DFT results

alpha-ThSi2-type lanthanum disilicide (I4₁/amd, no. 141) by TPSS → density of states within about 0.2 eV of the Fermi level 0.518 states/eV per atom
B1 Co1 Zn1 (P4/nmm, no. 129) by PET-OMat-S (machine-learned potential) → formation energy -0.05 eV per atom
Pt3 S8 (R3̄, no. 148) by SevenNet-0 (machine-learned potential) (remark: doubtful: it relaxed to a cell whose proportions differ from the given one's by over 8%) → lowest optical phonon at the zone centre (negative if imaginary) 39.39 cm⁻¹
Ge1 O4 V1 (I4̄, no. 82), -2% strain applied along the [001] axis by r2SCAN → lowest optical phonon at the zone centre (negative if imaginary) 134.0 cm⁻¹
ZrIrSb (F-43m) by HSE06 → bulk modulus 169 GPa
TiPtAg (P4/nmm) by LDA (VWN) → density of states within about 0.2 eV of the Fermi level 0.463 states/eV per atom
Co1 Pd1 Si1 (F4̄3m, no. 216), at the lattice parameters of IrPdSi by r2SCAN → density of states within about 0.2 eV of the Fermi level 0.556 states/eV per atom, mean Fermi velocity 4.906 10⁵ m/s, spin polarisation near the Fermi level -56.38 %, largest spin moment on one atom 0.508 μB
Al8Ga (I4/mmm) by PBEsol+D3(BJ) → density of states within about 0.2 eV of the Fermi level 0.413 states/eV per atom
Al1 C1 Nb2 (Cm, no. 8) by r2SCAN → density of states within about 0.4 eV of the Fermi level 0.333 states/eV per atom, highest zone-centre vibration of the computed cell 648.6 cm⁻¹
yttrium pentaphosphide (P2₁/m, no. 11) by HSE06 → volume 20.2 Å³ per atom
Mg1 N1 Sc1 Zr2 (P4/mmm, no. 123) by r2SCAN → formation energy -0.86 eV per atom
Al1 C2 Cs1 O3 S3 (P1, no. 1) by LDA (remark: doubtful: it includes the strain energy of another functional's geometry) → energy of mixing from CsAlC2O6 and CsAlC2S6 in the R-3 structure 63.24 meV/atom
Ag1 Mn3 N1 (P4̄m2, no. 115) by HSE06 → volume 14.1 Å³ per atom; vs experiment: Ag1 Mn3 N1 (Pm-3m): volume = 12.99 Å³/atom (diffraction)
La1 N1 Ru2 Si2 (I4/mmm, no. 139), +3% strain applied along the [110] axis by r2SCAN → lowest optical phonon at the zone centre (negative if imaginary) 19.98 cm⁻¹
Br6 Na1 Rb1 Te1 (P312, no. 149) by LDA → calculated band gap 2.63 eV
Ca2N2Cl (C2/c) by r2SCAN → volume 16.9 Å³ per atom